{"formula": "AgCd2InS4", "sg": "I-42m", "xc": "HSE06 hybrid DFT", "E_f [eV/atom]": -0.65}
{"formula": "WHfS2Te2", "sg": "P-3m1", "xc": "r²SCAN+D3(BJ)", "ρ [g cm⁻³]": 8.487, "mean NN distance [Å]": 2.669, "a-axis lattice constant [Å]": 3.315, "unit-cell edge length c [Å]": 28.02, "average distance from the Hf site to its 6 nearest neighbors [Å]": 2.899}
{"formula": "Ni2AgSn2", "sg": "I4_1/amd", "xc": "DFT (PBE)", "E_f [eV/atom]": 0.20}
{"formula": "Ca6Cd2N", "sg": "Fm-3m", "case": "-1% biaxial strain in the (111) plane", "xc": "r²SCAN+SOC", "near-Fermi-level density of states (DOS, window half-width ≈ 0.2 eV) [states/eV per atom]": 0.718}
{"formula": "Ag12Bi3Sn", "sg": "P4/mmm", "xc": "vdW-DF", "E_f [eV/atom]": 0.09}
{"formula": "tetragonal CHN", "xc": "r²SCAN+D3(BJ)", "conduction-band effective mass [m_0]": 1.01}
{"formula": "SnPSe", "sg": "Pnna", "case": "-3% biaxial strain in the (001) plane", "xc": "N12-SX", "calculated minimum direct energy gap [eV]": 2.413}
{"formula": "yttrium phosphide (YP)", "sg": "Fm-3m", "xc": "r2SCAN meta-GGA", "V/N [Å³/atom]": 22.9, "measured": "volume = 22.69 Å³/atom (diffraction)"}
{"formula": "In2AlTeSe2", "sg": "Cm", "case": "-1% biaxial strain in the (001) plane", "xc": "DFT-LDA", "hole conductivity effective mass (directional harmonic mean) [m_0]": 0.260}
{"formula": "Ta9Cu", "sg": "Cmmm", "case": "at 1.5 GPa", "xc": "r2SCAN meta-GGA", "a-axis lattice constant [Å]": 3.344, "b [Å]": 4.591, "unit-cell edge length c [Å]": 22.66, "ρ [g cm⁻³]": 16.15, "mean NN distance [Å]": 2.778, "minimum distance from Ta to its nearest neighbors [Å]": 2.647}
{"formula": "Cu2ZnSnS4", "sg": "I-42m", "case": "+0.75% uniaxial strain along [110]", "xc": "HSE03", "calculated VBM–CBM gap [eV]": 1.08}
{"formula": "Hg4SSe2Te", "sg": "P4mm", "xc": "mTASK", "calculated VBM–CBM gap [eV]": 0.00}